## LiCoBO$_{3}$ [P$\bar{1}$, triclinic], double counting: following, kelvin: 600
PBEsol+DMFT at 600 K, paramagnetic results
DMFT band gap in the paramagnetic phase: 4.8 eV
largest long-lived local moment along one axis in paramagnetic DMFT: 2.9 μ_B
largest instantaneous local magnetic moment along one axis from DMFT: 2.90 μ_B

## Mn3O4 [I41/amd], double counting: following, kelvin: 600
PBEsol+DMFT at 600 K, paramagnetic results
DMFT band gap in the paramagnetic phase: 2.4 eV
largest long-lived local moment along one axis in paramagnetic DMFT: 4.8 μ_B
largest instantaneous local magnetic moment along one axis from DMFT: 4.83 μ_B

## Na$_{4}$NiSbO$_{6}$ [C2, monoclinic], double counting: following, kelvin: 600
PBEsol+DMFT at 600 K, paramagnetic results
DMFT band gap in the paramagnetic phase: 0.0 eV
m*/m$_{band}$ (DMFT): 2.7
Sommerfeld parameter γ per f.u. in dynamical mean-field theory (DMFT): 55.7 mJ/(mol K²)
largest long-lived local moment along one axis in paramagnetic DMFT: 1.0 μ_B
largest instantaneous local magnetic moment along one axis from DMFT: 1.38 μ_B

## MnV$_{2}$O$_{5}$ [Cmcm, orthorhombic], double counting: following, kelvin: 600
PBEsol+DMFT at 600 K, paramagnetic results
DMFT band gap in the paramagnetic phase: 0.7 eV
largest long-lived local moment along one axis in paramagnetic DMFT: 4.8 μ_B
largest instantaneous local magnetic moment along one axis from DMFT: 4.78 μ_B

## Mg2MnO3 [P-3m1], double counting: following, kelvin: 600
PBEsol+DMFT at 600 K, paramagnetic results
DMFT band gap in the paramagnetic phase: 4.6 eV
largest long-lived local moment along one axis in paramagnetic DMFT: 4.8 μ_B
largest instantaneous local magnetic moment along one axis from DMFT: 4.85 μ_B

## SrMnHf2O6 [Pmc21], double counting: following, kelvin: 600
PBEsol+DMFT at 600 K, paramagnetic results
DMFT band gap in the paramagnetic phase: 5.3 eV
largest long-lived local moment along one axis in paramagnetic DMFT: 4.9 μ_B
largest instantaneous local magnetic moment along one axis from DMFT: 4.88 μ_B

## LiNiO$_{2}$ [I4$_{1}$/amd, tetragonal], double counting: following, kelvin: 600
PBEsol+DMFT at 600 K, paramagnetic results
DMFT band gap in the paramagnetic phase: 0.0 eV
largest long-lived local moment along one axis in paramagnetic DMFT: 1.0 μ_B
largest instantaneous local magnetic moment along one axis from DMFT: 1.35 μ_B
lab value: LiNiO2 (R-3m): band gap 0.4 eV (powder)

## Ba$_{2}$MnTcO$_{6}$ [Fm$\bar{3}$m, cubic], double counting: following, kelvin: 600
PBEsol+DMFT at 600 K, paramagnetic results
DMFT band gap in the paramagnetic phase: 0.0 eV
largest long-lived local moment along one axis in paramagnetic DMFT: 4.8 μ_B
largest instantaneous local magnetic moment along one axis from DMFT: 4.78 μ_B